Calculations on Ge$_3$N$_4$O$_2$Si (P1) with MACE-MPA-0+D3(BJ) (machine-learned potential) yield a Hill shear modulus of 61.10 GPa, an E$_{Hill}$ of 149.4 GPa, a ν$_{VRH}$ of 0.223, a longitudinal acoustic velocity (polycrystalline average) of 6.425 km/s, a polycrystalline transverse sound velocity of 3.837 km/s and a Debye temperature Θ$_D$ from the average sound velocity of 532.8 K.
Calculations on Ba2SrTi3O9 (P4/mmm) (+1% uniaxial strain along [001]) with HSE yield a calculated E$_g$ (direct) of 3.317 eV.
With B3PW91, we obtain for AlN (P-6m2) a calculated energy gap of 3.3 eV. As measured, AlN (2H, P63mc) has a band gap of 6.2 eV (300 K).
With DFT-LDA, we obtain for a sheet of InSe (+3% biaxial strain in its plane) an E$_{vac}$ − E$_{CBM}$ of 4.8 eV.
Calculations on a two-dimensional (2D) nanosheet of MoSe$_2$ with GGA-PBEsol (remark: doubtful) yield an electron band mass of 0.54 m_0.
With MACE-MPA-0 (machine-learned potential), we obtain for α-quartz GeO2 (P3221) an average volume per atom of 14 Å³/atom. In the lab, GeO2 (P3221) shows a volume of 13.53 Å³/atom (diffraction).
With GGA-PBEsol, we obtain for CdHgTe2 (P3m1) (at 4 GPa) (remark: without LO-TO splitting) an ω$_{max}$(Γ) of 166 1/cm.
Calculations on CsRbO (F-43m) (-1.5% biaxial strain in the (001) plane) with GGA-PBEsol (remark: without LO-TO splitting) yield an ω$_{max}$(Γ) of 167 1/cm.
Calculations on a two-dimensional (2D) nanosheet of GaS with GGA-PBE yield an E$_{vac}$ − E$_{CBM}$ of 3.9 eV.
Calculations on NTa (P6$_3$mc) with GGA-PBE yield an E$_f$ of -0.8 eV atom⁻¹. Measurements on NTa (phase not stated) find a formation enthalpy of -252.3 kJ/mol (298 K).
Calculations on S$_5$TaV (I4mm) (P = 1.5 GPa) with GGA-PBE yield a density of states within about 0.2 eV of the Fermi energy of 0.557 states/eV per atom.
With HSE06@PBE, we obtain for beta-N$_4$Si$_3$ a calculated energy gap of 5.7 eV. In experiments on N4Si3 (amorphous), the band gap is 5.0 eV (298 K).
Calculations on PrCoCd4 (Pmma) with GGA-PBE yield an E$_f$ of -0.1 eV atom⁻¹.
With PET-OMat-S (machine-learned potential), we obtain for B$_2$NP (P3m1) (remark: doubtful: it includes the strain energy of another functional's geometry) an E$_f$ of 0.0 eV atom⁻¹.
With GGA-PBE, we obtain for BiIn (Immm) a density of states within about 0.2 eV of the Fermi energy of 0.440 states/eV per atom and a Fermi-surface average of v$_F$ of 11.56 10⁵ m/s.
With DFT-LDA, we obtain for As$_7$Sb (Pm) (+1.5% (100) biaxial strain) (remark: doubtful) a density of states within about 0.2 eV of the Fermi energy of 0.107 states/eV per atom.